Calculations on SnInCuTe₃Se [P1] with WC yield a cell volume per atom of 30.5 Å³ per atom.
Calculations on PtTiCuAl [P42/mmc] with optB88-vdW yield a cell volume per atom of 14.4 Å³ per atom.
Calculations on HgMn₃S₃Te [Pmm2] with HLE17 (remark: not the ground state) yield a highest spin moment of any atom of 4.562 Bohr magnetons.
With HSE06, we obtain for ZnBr₃ [C2] a theoretical lowest direct bandgap of 3.736 eV and a hole conductivity effective mass (directional harmonic mean) of 2.603 mₑ.
Calculations on AlInCuZr [Pmmm] with HSE06 yield a cell volume per atom of 17.9 Å³ per atom.
Calculations on ordered ZrTa₀.₅Nb₀.₅Ge [Immm] (ε_biax = -1.5% in the (001) plane) with r²SCAN yield a lowest zone-centre optic mode frequency (negative when imaginary) of 121.7 cm⁻¹.
With AM05, we obtain for Al₈Ge [I4/mmm] (remark: doubtful: it includes the strain energy of another functional's geometry) an E_f of 0.03 eV atom⁻¹.
Calculations on Lu₂BaAs₂ [I4/mmm] with PBEsol yield a C33 of 61.75 GPa, a C44 of 17.07 GPa, a polarization-averaged intraband plasma energy of 3.140 eV, an in-plane Drude plasma frequency of 2.899 eV, a c-axis unscreened plasma energy of 3.575 eV and a direction-averaged ρλ of 18.43 10⁻¹⁶ Ω m².
Calculations on delafossite CoPdO₂ [R3̄m] (+3.6% shear, axes [112̄0] and [0001]) with PBEsol yield an electronic DOS in a window of about ±0.2 eV centered on the Fermi energy of 0.192 states/eV per atom, a Fermi velocity averaged over the Fermi surface of 4.432 10⁵ m/s, a polarization-averaged intraband plasma energy of 3.547 eV, a direction-averaged ρλ of 22.59 10⁻¹⁶ Ω m², an E_strain of 2.528 meV/atom and a stress in shear of 2.232 GPa. In experiments on unstrained CoPdO2 (R-3m), the plasma energy is 4.13 eV (in the basal plane, Drude-Lorentz fit to infrared conductivity).
With WC, we obtain for Ru₃MnV₂ [P4/mmm] (remark: not the ground state) an electronic DOS in a window of about ±0.4 eV centered on the Fermi energy of 0.957 states/eV per atom, a spin polarisation near the Fermi level of 23.10 % and a highest spin moment of any atom of 3.366 Bohr magnetons.
With LDA, we obtain for SnInZr [Cmcm] an electronic DOS in a window of about ±0.2 eV centered on the Fermi energy of 0.523 states/eV per atom.
Calculations on GaHg₂AgTe₄ [I4̄2m] (ε_biax = +1.2% in the (001) plane) with PBEsol yield a cell volume per atom of 32.3 Å³ per atom.
With PET-OMat-S (machine-learned potential), we obtain for SrZnP [C2/m] a bulk modulus K of 48 GPa.
With N12, we obtain for Cd5Se3Te2 [R3m] (-1.5% uniaxial strain along [0001]) a theoretical VBM–CBM gap of 0.25 eV. Measurements on CdSe0.6Te0.4 (hexagonal, P63mc) find a band gap of 1.55 eV (film, optical absorption).
With r²SCAN, we obtain for YLiOSe [R3m] (remark: without LO-TO splitting) a highest phonon wavenumber at q = 0 (without LO–TO splitting) of 385 cm⁻¹.
With rVV10, we obtain for ZnAsS₃ [C2/m] a theoretical VBM–CBM gap of 1.12 eV.